DFT results

According to PBEsol, Nb<sub>3</sub>B<sub>2</sub> (space group P4/mbm) has a volume of 12.4 Å³/atom. According to PBE, hexagonal perovskite caesium magnesium chloride has a volume of 30.0 Å³/atom. According to PBE, ordered Cd<sub>0.25</sub>Zn<sub>0.75</sub>O (space group Cm) has a volume of 13.3 Å³/atom. At the PET-OMat-S (machine-learned potential) level, Si7Ge (space group P-43m) shows a volume of 20.8 Å³/atom. According to PBEsol, TiNbC<sub>2</sub> (space group R-3m) has a volume of 10.5 Å³/atom. At the PET-MAD-S 1.6 (machine-learned potential) level, WP2 (space group Cmc21) shows a volume of 14.8 Å³/atom. Experiment gives it a volume of 14.64 Å³/atom (diffraction). According to PET-OMat-S (machine-learned potential), MnFeNi<sub>6</sub> (space group P4/mmm) has a volume of 11.2 Å³/atom. At the PBE level, La<sub>2</sub>ScLuO<sub>6</sub> (space group Pm) shows a volume of 14.7 Å³/atom.